DFT results

Crystal  Space group  System  Method  Result  experiment
Ti3Pt3Ge2Si  Imm2  +1.6% biaxial strain in the (001) plane, other dimensions held  SCAN  calculated E_g^dir 1.282 eV  -
reidite (ZrSiO4)  I4_1/a  at 4 GPa  DFT-PBEsol  average volume per atom 9.6 Å³ per atom  ZrSiO4 (I41/a) at ambient pressure: volume = 10.09 Å³/atom (diffraction)
monoclinic Ge6Se5Te  C2/m  -  DFT-PBEsol  enthalpy of formation -0.21 eV atom⁻¹  -
cubic NiCr3  Pm-3n  +1% biaxial strain in the (001) plane  DFT-PBEsol  density of states within about 0.2 eV of the Fermi energy 1.471 states/eV per atom; strain-induced change in total energy 3.652 meV/atom; average of the two in-plane principal stresses (tension taken as positive) 5.412 GPa  -
orthorhombic MnBAsO  Pmc2_1  at 6 GPa  DFT-PBEsol  d_max from B to its first coordination shell 1.379 Å; volume change -8.358 %  -
monoclinic CoFeB2  P2_1/m  P21/m order with 60% unlike pairs  DFT-PBEsol  net magnetization 0.21 μB/atom  -
cubic PbCsCl3  Pm-3m  -3% biaxial strain in the (001) plane  DFT-PBEsol  average volume per atom 33.4 Å³ per atom  unstrained PbCsCl3 (Pm-3m): volume = 35.22 Å³/atom (diffraction)
tetragonal ZnRu3Ta8  P4/mmm  -  DFT-r2SCAN  density of states within about 0.4 eV of the Fermi energy 0.714 states/eV per atom; G_VRH 57.91 GPa; Hill Young's modulus E_H 160.4 GPa; C11 285.1 GPa; C12 262.1 GPa; C13 171.8 GPa  -